Simulation summary

Task: estimate the r2SCAN meta-GGA result for neutral Y on the Sc site (YSc) (site 2 of 3) in YSc$_{5}$N$_{6}$ (space group P2/m) (24-atom cell).
Answer: average nearest-neighbor outward relaxation at the defect site 0.058 Å and largest displacement of a host atom 0.060 Å

Task: estimate the r2SCAN meta-GGA result for ScInAl$_{2}$O$_{6}$ (space group R3).
Answer: bulk modulus K 193 GPa

Q: What does SevenNet-0 (machine-learned potential) give for a two-dimensional (2D) nanosheet of CdI2-type platinum(IV) selenide (1 layer) (remark: doubtful: it includes the strain energy of another functional's geometry)?
A: The energy of cleavage is -0.09 J/m2.

Task: estimate the r2SCAN meta-GGA result for manganese(II) selenate (MnSeO$_{4}$) (space group Cmcm).
Answer: total magnetic moment per atom 0.83 μ_B/atom

Q: What does DFT (PBE) give for the (110) surface of eta-AuSn$_{4}$ (space group Ccce) (8.7 Å film)?
A: The E$_{surf}$ is 0.39 J/m2.

Q: What does r2SCAN+SOC give for a two-dimensional (2D) nanosheet of TlGaTeS (space group R3m) (1 layer) (remark: doubtful)?
A: The conduction band minimum below the vacuum level is 4.44 eV.

Task: estimate the DFT-LDA result for the (001) surface of rock-salt PbS (space group Fm-3m) (14.6 Å film).
Answer: average distance from each atom to its closest neighbor 2.803 Å, film thickness t from the outermost nuclear positions 11.52 Å and minimum atomic pair distance r$_{min}$ 2.769 Å

Q: What does revTPSS give for SnSi$_{7}$ (space group P-43m)?
A: The calculated electronic gap between occupied and empty levels is 0.179 eV.

Q: What does DFT (PBE) give for the (110) surface of face-centered cubic palladium (13.9 Å film)?
A: The average distance from each atom to its closest neighbor is 2.744 Å, the film thickness t from the outermost nuclear positions is 12.38 Å and the minimum atomic pair distance r$_{min}$ is 2.715 Å.

Task: estimate the DFT (PBE) result for the (100) surface of Cd2Sn3O8 (space group C2/m) (10.6 Å film).
Answer: conduction band minimum below the vacuum level 4.83 eV

Task: estimate the PBE+D3(BJ) result for a neutral Se-on-W antisite in NbWS2Se2 (space group P3m1) (24-atom cell, from the pure elements).
Answer: formation energy 4.80 eV

Task: estimate the DFT (PBE) result for a Sn-for-Sb substitution (SnSb) in Al$_{3}$As$_{2}$Sb (space group I-4m2) (1 in 5).
Answer: energy of substitution 1.35 eV

Q: What does rev-vdW-DF2 give for a two-dimensional (2D) nanosheet of SnSTe (space group P3m1) (2 layers)?
A: The E$_{vac}$ − E$_{F}$ is 5.04 eV.

Task: estimate the LAK result for a Ge-for-As substitution (GeAs) (site 6 of 6) in Ga$_{7}$AlAs$_{8}$ (space group Cm) (12.5% Ge).
Answer: calculated width of the largest electronic gap close to E$_{F}$ 0.845 eV and calculated electronic gap between occupied and empty levels 0.000 eV

Q: What does r2SCAN meta-GGA give for the (010) surface of FeNiB$_{2}$ (space group Pmc2$_{1}$) (7.8 Å film) (remark: doubtful: it includes the strain energy of another functional's geometry)?
A: The E$_{surf}$ is 2.33 J/m2.

Q: What does PBE+D3(BJ) give for BiSbSe$_{2}$Te (space group R3m)?
A: The conduction-band effective mass is 0.12 m_0.

Q: What does r2SCAN+rVV10 give for the (110) surface of beta1-NiZn (9.4 Å film) (remark: doubtful: it includes the strain energy of another functional's geometry)?
A: The E$_{surf}$ is 2.15 J/m2.

Task: estimate the DFT (PBEsol) result for the (11-20) surface of Mg$_{3}$ZnS$_{4}$ (space group P-6m2) (8.4 Å film).
Answer: conduction band minimum below the vacuum level 3.49 eV

Task: estimate the DFT (PBE) result for CaF2-type nickel disilicide.
Answer: volume 13.5 Å^3/atom
Measurements on it find a volume of 13.17 Å³/atom (diffraction).

Task: estimate the DFT (PBE) result for InBP2 (space group R3m).
Answer: volume 18.6 Å^3/atom

Q: What does PBE+D3(BJ) give for Sr$_{3}$AlN$_{3}$ (space group P6$_{3}$/m) (remark: doubtful: it includes the strain energy of another functional's geometry)?
A: The E$_{f}$ is -0.87 eV atom⁻¹.

Task: estimate the DFT (PBE) result for a neutral In vacancy (site 2 of 5) in In5GaN6 (space group P3m1) (36-atom cell).
Answer: average nearest-neighbor outward relaxation at the defect site 0.236 Å and largest displacement of a host atom 0.271 Å

Q: What does r2SCAN+D4 give for the (11-20) surface of Mg3ZnO4 (space group P3m1) (8.2 Å film) (remark: doubtful: it includes the strain energy of another functional's geometry)?
A: The E$_{surf}$ is 1.48 J/m2.

Q: What does DFT (PBE) give for the (010) surface of hafnium(IV) silicate (HfSiO$_{4}$) (space group Cmmm) (6.5 Å film) (remark: doubtful: it includes the strain energy of another functional's geometry)?
A: The E$_{surf}$ is 0.97 J/m2.

Task: estimate the r2SCAN meta-GGA result for the (100) surface of CoP (space group Pnma) (10.0 Å film).
Answer: average distance from each atom to its closest neighbor 2.172 Å, film thickness t from the outermost nuclear positions 9.320 Å and minimum atomic pair distance r$_{min}$ 2.132 Å

Q: What does r2SCAN meta-GGA give for ScGaYAlN4 (space group Pm)?
A: The volume is 13.3 Å^3/atom.

Task: estimate the RPBE result for Mg$_{4}$Ti$_{2}$SiGeO$_{12}$ (space group R3) (remark: doubtful: it includes the strain energy of another functional's geometry).
Answer: E$_{f}$ -2.48 eV atom⁻¹

Task: estimate the PET-OMat-S+D3(BJ) (machine-learned potential) result for Si5GeN8 (space group I-4).
Answer: E$_{f}$ -1.03 eV atom⁻¹

Q: What does vdW-DF-C09 give for a sheet of alpha-TiNBr (space group Pmmn) (1 layer)?
A: The conduction band minimum below the vacuum level is 5.52 eV.

Q: What does revTPSS give for the (100) surface of In5P2As2Sb (space group I-4m2) (4.3 Å film)?
A: The conduction band minimum below the vacuum level is 3.53 eV.

Q: What does DFT (PBEsol) give for the (110) surface of half-Heusler TiPtGe (space group F-43m) (10.5 Å film)?
A: The average distance from each atom to its closest neighbor is 2.511 Å, the film thickness t from the outermost nuclear positions is 8.399 Å and the minimum atomic pair distance r$_{min}$ is 2.469 Å.

Q: What does HSE06@PBE give for a neutral N monovacancy (VN) in lunar caustic (AgNO$_{3}$) (space group R3c) (40-atom cell) (remark: doubtful)?
A: The total spin moment per cell is 1 μB.